Formula  Space group  Case  experimental value  Theory  Remark  Result
trigonal BaSr2O3  P-3m1  -  -  SevenNet-l3i5 (machine-learned potential)  -  formation enthalpy -2.63 eV/atom
BeZnTe2  P3m1  -  -  MACE-MPA-0 (machine-learned potential)  -  atomic volume 26.3 Å^3/atom
Ti3VSi8  Amm2  -  -  LDA  -  atomic volume 13.3 Å^3/atom
tetragonal Pb2TiSnO6  I4mm  6 GPa  -  PBEsol  -  calculated smallest direct gap 2.602 eV
tetragonal Sr2RuPbO6  P4/mmm  -  -  MACE-MPA-0 (machine-learned potential)  -  elastic stiffness coefficient c44 51.44 GPa; Hill-averaged Poisson ratio 0.287; longitudinal wave velocity of the polycrystalline aggregate 5.447 km s⁻¹; vt (polycrystal) 2.978 km s⁻¹; Debye temperature from elastic wave velocities 407.8 K
trigonal calcium nitride chloride (Ca2NCl)  P-3m1  -  -  PBE+D3(BJ)  -  atomic volume 18.7 Å^3/atom
tetragonal LiAgCl2  I41/amd  -  -  PET-MAD-S 1.6 (machine-learned potential)  -  K0 41 GPa
rocksalt sodium bromide  -  -  NaBr (Fm-3m): highest zone-centre phonon = 135 cm⁻¹ (film, far-infrared transmission)  r2SCAN  without LO-TO splitting  top zone-centre optical mode 125 cm^-1
arsenopyrite-type cobalt diantimonide  -  +3% biaxial strain parallel to (001)  -  r2SCAN  -  density of states within about 0.4 eV of the Fermi energy 0.227 states/eV per atom
monoclinic TiSi3O8  P2/m  -  -  PW91  -  calculated smallest direct gap 1.175 eV
WSeTe  -  sheet, on the lattice of ZrSeTe  -  r2SCAN+SOC  doubtful  electron work function 5.21 eV
orthorhombic Ti4CN3  Cmmm  -  -  PBEsol  -  formation enthalpy -1.73 eV/atom